crystal  symmetry  system  functional  electron affinity (EA) [eV]  observed
ordered In0.75Ga0.25Sb  Cm, #8  (010) surface, 6.9 Å thick film  DFT (PBE)  4.35  -
rocksalt sodium bromide  Fm-3m, #225  (110) surface, 4.3 Å thick film  PBE+D4  2.31  NaBr (Fm-3m): electron affinity 0.4 eV (experimental parameter quoted from the review by Poole et al.)